{"compound": "trigonal Se", "space_group": "#152", "system": "shear strain of +1.12% between the [0001] and [1-100] directions", "method": "HSE06+D3(BJ)", "calculated Eg (direct) [eV]": 1.671, "elastic strain energy [meV per atom]": 0.326, "shear stress component [GPa]": 0.345, "lab value": "unstrained Se (P3221): smallest direct gap 1.95 eV (at an unstated temperature)"}
{"compound": "In2Al2SbAs3", "space_group": "#115", "system": "under uniaxial strain of -1.5% in the [001] direction", "method": "PBEsol", "lowest Γ-point phonon frequency excluding acoustic modes (imaginary reported as negative) [cm⁻¹]": 34.37}
{"compound": "Sr3YAl8", "space_group": "#156", "system": "with the lattice vectors of Ca3YAl8", "method": "AM05", "density of states within about 0.4 eV of the Fermi energy [states/eV per atom]": 0.534}
{"compound": "ZnAc2O4", "space_group": "#139", "method": "HSE06", "atomic volume [A^3/atom]": 14.8}
{"compound": "MgHgZn2Te4", "space_group": "#156", "method": "HSE06", "calculated VBM–CBM gap [eV]": 1.30}
{"compound": "α′-Ag3In", "space_group": "#221", "system": "shear strain of +3.6% between the [110] and [001] directions", "method": "PBEsol", "remark": "without LO-TO splitting", "highest optical phonon frequency at Γ [cm⁻¹]": 161}
{"compound": "Ba2HfTaO6", "space_group": "#225", "method": "SevenNet-0 (machine-learned potential)", "bulk modulus B0 [GPa]": 155}
{"compound": "TiNiAg", "space_group": "#107", "method": "PET-OMat-S (machine-learned potential)", "atomic volume [A^3/atom]": 14.8}
{"compound": "La2Pt2Hg", "space_group": "Immm", "system": "on the lattice of La2Pt2Zn", "method": "PBEsol", "lowest Γ-point phonon frequency excluding acoustic modes (imaginary reported as negative) [cm⁻¹]": 50.41}
{"compound": "Hg3ZnS2Te2", "space_group": "#25", "system": "under biaxial strain of +2.4% in the (001) plane", "method": "HSE06", "calculated VBM–CBM gap [eV]": 0.30}
{"compound": "Be2Zn3CdSe2Te4", "space_group": "#5", "system": "under uniaxial strain of +1% in the [100] direction", "method": "HSE06", "calculated Eg (direct) [eV]": 2.154, "elastic strain energy [meV per atom]": 0.410, "uniaxial stress (tension positive) [GPa]": 0.519}
{"compound": "CaFe2Si2N", "space_group": "#139", "method": "MACE-MPA-0 (machine-learned potential)", "remark": "without LO-TO splitting", "highest optical phonon frequency at Γ [cm⁻¹]": 807}
{"compound": "thortveitite (Sc2Si2O7)", "system": "at 3 gigapascals", "method": "r2SCAN", "atomic volume [A^3/atom]": 11.4, "lab value": "Sc2Si2O7 (C2/m) at ambient pressure: volume 11.47 Å³/atom (diffraction)"}
{"compound": "HfTeH2", "space_group": "R3m", "method": "HSE12s", "electron effective mass m* [m0]": 0.27}
{"compound": "SrHfF6", "space_group": "#225", "method": "SCAN+rVV10", "enthalpy of formation [eV/atom]": -4.17}
{"compound": "CoSe", "space_group": "#194", "method": "HLE17", "calculated VBM–CBM gap [eV]": 0.00}
{"compound": "AsTe2", "space_group": "#4", "method": "r2SCAN+D3(BJ)", "mean distance between the Te site and its first-shell neighbors [Å]": 2.662}
{"compound": "Mg4Te3Se", "space_group": "#38", "method": "RS-DDH", "calculated VBM–CBM gap [eV]": 3.23}
{"compound": "Cs3AsO4", "space_group": "#173", "method": "HSE06", "electron effective mass m* [m0]": 0.69}
{"compound": "In2MnCdF6", "space_group": "Fm-3m", "method": "OFR2", "remark": "not the ground state", "electron effective mass m* [m0]": 0.46}
{"compound": "Li2BaGeO4", "space_group": "I-42m", "method": "PBEsol", "isotropic shear modulus μ (Hill approximation) [GPa]": 35.39, "aggregate Young's modulus Y (VRH) [GPa]": 93.00, "C11 [GPa]": 139.2, "C12 [GPa]": 66.01, "C13 [GPa]": 57.21}
{"compound": "AlN", "space_group": "F-43m", "system": "-1.5% biaxial strain in the (001) plane", "method": "HSE06", "calculated Eg (direct) [eV]": 5.665, "lab value": "AlN (F-43m): smallest direct gap 5.93 eV (film, spectroscopic ellipsometry)"}
{"compound": "K3SbTe3", "space_group": "#160", "method": "r2SCAN", "remark": "without LO-TO splitting", "highest optical phonon frequency at Γ [cm⁻¹]": 169}
{"compound": "Mg2AuAg", "space_group": "#225", "method": "r2SCAN", "remark": "without LO-TO splitting", "highest optical phonon frequency at Γ [cm⁻¹]": 256}